## PtCu2Al (space group Fm-3m)
PW91 results
lowest Γ-point phonon frequency excluding acoustic modes (imaginary reported as negative): 149.5 cm⁻¹

## TlSe-type TlInSe2
PET-MAD-S 1.6 (machine-learned potential) results
cell volume per atom: 28.9 Å³ per atom
experiment: volume 27.90 Å³/atom (diffraction)

## tetragonal LaRh2B2C (space group I4/mmm)
PBE results
N(E) within ~0.2 eV of EF: 0.365 states/eV per atom

## cubic GaAl3As4 (space group P-43m)
HSE06 results
theoretical smallest direct gap: 2.066 eV
experiment: Ga0.25Al0.75As (alloy, F-43m): smallest direct gap 2.42 eV (300 K, Schottky barrier photoresponse)

## Janus SnSSe (space group P3m1), +3% biaxial strain in the (0001) plane
SevenNet-l3i5+D3(BJ) (machine-learned potential) results
total energy per atom referenced to zero strain: 14.40 meV atom⁻¹
mean in-plane normal stress in the tension-positive convention: 2.915 GPa

## rock-salt LaS (space group Fm-3m)
r2SCAN results
cell volume per atom: 25.5 Å³ per atom
experiment: volume 25.08 Å³/atom (diffraction)

## γ-TiCu (space group P4/nmm), at 3 GPa
PBE results
N(E) within ~0.2 eV of EF: 0.586 states/eV per atom
⟨vF⟩: 3.882 10⁵ m/s

## NbVC (space group P3m1)
r2SCAN results
N(E) within ~0.2 eV of EF: 0.407 states/eV per atom
⟨vF⟩: 2.622 10⁵ m/s
shear modulus (VRH average): 100.7 GPa
modulus of elasticity (Hill average): 263.8 GPa
elastic tensor component C11: 428.3 GPa
elastic tensor component C12: 148.0 GPa

## LiLuO2 (space group I41/amd)
MACE-MPA-0 (machine-learned potential) results
cell volume per atom: 11.8 Å³ per atom

## anatase (TiO2)
GW (G0W0 from PBE) results
theoretical band-gap energy: 3.58 eV
experiment: band gap 3.15 eV (anatase)

## tetragonal WMo3 (space group P4/mmm), at the lattice parameters of NbMo3
PBE results
N(E) within ~0.2 eV of EF: 0.587 states/eV per atom
⟨vF⟩: 5.772 10⁵ m/s

## tetragonal Al2BAs3 (space group I-4m2), -0.5% equibiaxial strain in (110)
PET-MAD-S 1.6 (machine-learned potential) results
cell volume per atom: 19.6 Å³ per atom

## hexagonal-diamond Ge (space group P63/mmc)
PBEsol results
cell volume per atom: 22.8 Å³ per atom
experiment: Ge (Fd-3m): volume 22.63 Å³/atom (298 K, diffraction)

## AlB2-type TiB2
PBEsol results
N(E) within ~0.2 eV of EF: 0.130 states/eV per atom
directionally averaged bare plasma frequency: 3.585 eV
basal-plane Drude plasma energy ħω_p: 3.689 eV
Drude plasma energy ħω_p along the c axis: 3.367 eV
(ρλ)_avg over directions: 23.12 10⁻¹⁶ Ω m²
resistivity–mean free path product in the basal plane: 21.27 10⁻¹⁶ Ω m²

## hexagonal CaIn2 (space group P63/mmc)
PBEsol results
intrinsic resistivity at 300 K: 26.1 uOhm cm

## rhombohedral AlBAs2 (space group R3m)
PBEsol results
Debye temperature from elastic constants: 468.6 K

## tetragonal rutile SnO2, -0.5% uniaxial strain parallel to [001]
rigid-ion Morse (force field) results
remark: without LO-TO splitting
highest phonon wavenumber at q = 0 (without LO–TO splitting): 858 cm⁻¹
experiment: unstrained SnO2 (rutile, P42/mnm): highest zone-centre phonon 776 cm⁻¹ (single crystal, B2g, Raman)

## tetragonal GaInN2 (space group I-42d), at the lattice parameters of ScInN2
r2SCAN results
theoretical band-gap energy: 0.34 eV
experiment: In0.5Ga0.5N (alloy, wurtzite, P63mc): band gap 1.75 eV (film, 295 K, optical absorption)

## rock-salt TlCl
PBE results
theoretical smallest direct gap: 2.520 eV
experiment: TlCl (CsCl structure, Pm-3m): smallest direct gap 3.41 eV (4.2 K, X6+ to X6-)

## trigonal CdZn2Se2Te (space group P3m1)
mBJ results
average electron effective mass: 0.18 mₑ

## L10 PdAu (space group P4/mmm)
PET-OMAD-S (machine-learned potential) results
cell volume per atom: 15.7 Å³ per atom

## tetragonal GaAlN2 (space group P4/mmm)
LDA results
cell volume per atom: 8.7 Å³ per atom

## tetragonal GaAlAs2 (space group I-42d), at the lattice parameters of GaAlP2
PBEsol results
⟨dNN⟩: 2.361 Å
mean distance between the arsenic site and the 4 closest atoms: 2.362 Å

## tetragonal MgPbS2 (space group P4/mmm)
PBEsol results
N(E) within ~0.4 eV of EF: 0.037 states/eV per atom
alloy formation enthalpy from the Fm-3m parent compounds PbS and MgS: 166.5 meV atom⁻¹

## fluorite-type CoSi2
PBEsol results
remark: without LO-TO splitting
highest phonon wavenumber at q = 0 (without LO–TO splitting): 343 cm⁻¹

## tetragonal Bi2O2Se (space group I4/mmm), +0.75% equibiaxial strain in (001)
PBE results
reciprocal of the direction-averaged inverse hole effective mass: 0.494 mₑ
experiment: unstrained Bi2O2Se (I4/mmm): hole mass 0.3 m_e (single crystal, transverse, ARPES)

## B1 ZrC, +1.5% equibiaxial strain in (001)
PBEsol results
remark: doubtful
Drude plasma energy ħω_p along the c axis: 3.163 eV

## 3R-CaSi2, -1.2% uniaxial strain parallel to [11-20]
r2SCAN results
N(E) within ~0.2 eV of EF: 0.187 states/eV per atom
⟨vF⟩: 4.028 10⁵ m/s
directionally averaged bare plasma frequency: 2.136 eV
(ρλ)_avg over directions: 49.64 10⁻¹⁶ Ω m²
total energy per atom referenced to zero strain: 1.263 meV atom⁻¹
uniaxial tensile stress (negative in compression): -1.546 GPa

## Ti2CSn MAX phase (space group P63/mmc)
PBE results
N(E) within ~0.2 eV of EF: 0.453 states/eV per atom

## rock-salt CaS (space group Fm-3m)
PBEsol results
cell parameter a: 5.639 Å
ρ_calc: 2.672 g cm⁻³
⟨dNN⟩: 2.819 Å
average distance from Ca to its 6 nearest neighbors: 2.819 Å
experiment: a = 5.684 Å (NaCl type), density 2.602 g/cm³ (oldhamite, X-ray)

## Mo (space group Im-3m), at 10 GPa
PBEsol results
N(E) within ~0.2 eV of EF: 0.611 states/eV per atom
⟨vF⟩: 8.240 10⁵ m/s
directionally averaged bare plasma frequency: 9.212 eV
(ρλ)_avg over directions: 5.577 10⁻¹⁶ Ω m²
experiment: Mo (Im-3m): product of resistivity and mean free path 7.7 10⁻¹⁶ Ω m² (film, 295 K, by Fuchs' model, Fuchs-Sondheimer fit of resistivity against thickness); Mo (Im-3m) at ambient pressure: plasma energy 7.2 eV (295 K, Drude fit)

## cubic SrCl2, -4.5% strain along [111], no Poisson relaxation
PBEsol results
⟨dNN⟩: 2.895 Å
distance from chlorine to the closest atom in its first coordination shell: 2.895 Å
longest Cl–neighbour distance in the first coordination sphere: 2.961 Å